Simulation summary

r²SCAN predicts that PtPd5GeSi2 (P1, triclinic) has a unit cell dimension a of 3.555 Å, a cell parameter along the b axis of 6.507 Å and a cell parameter along the c axis of 6.518 Å.
PET-OMat-S (machine-learned potential) gives SiC (Imm2) an average volume per atom of 11 A^3/atom. Experimentally, SiC (R3m) has a volume of 10.33 Å³/atom (diffraction).
GGA-PBE predicts that a (110)-oriented slab of BeFeNiSi (~8 Å thick, outermost Be replaced by Mg) has an average DOS within approximately ±0.2 eV of the Fermi level of 0.585 states/eV per atom and a spin polarisation in the vicinity of the Fermi level of -40.86 %.
GGA-PBEsol predicts that Co6Pd (C2/m) has a unit cell dimension a of 7.925 Å, a cell parameter along the b axis of 3.539 Å, a cell parameter along the c axis of 5.602 Å, a theoretical density of 9.818 g cm⁻³, a mean NN distance of 2.420 Å and an angle between the a and c axes of the conventional cell of 97.97 degrees.
GGA-PBEsol gives the Al_Sn defect in MgZnSnO4 (Imma, orthorhombic) (1 out of 4) a computed maximum gap around the Fermi energy of 1.905 eV and a computed gap between the highest occupied and lowest unoccupied levels of 0.000 eV.
GGA-PBE gives a neutral Hf vacancy in AlB2-type HfB2 (P6/mmm) (under +1.6% of biaxial strain in the (0001) plane, 24-atom cell, Hf-rich) (remark: doubtful: it includes the strain energy of another functional's geometry) an E_f of 5.3 eV.
GGA-PBEsol gives the neutral Hg_Cd defect (site 2 of 2) in Cd2HgZnS4 (P3m1, trigonal) (32 atoms/cell) an avg. 1NN radial relaxation around the defect (+ outward, − inward) of 0.018 Å and a largest displacement magnitude among host-lattice atoms of 0.037 Å.
r²SCAN gives Pb6SeS2Te3 (Cm) a directionally averaged hole effective mass (harmonic mean) of 0.180 m0 and a Pb2SeTe–Pb2STe mixing energy (Cm endmembers as reference) of 3.968 meV/atom.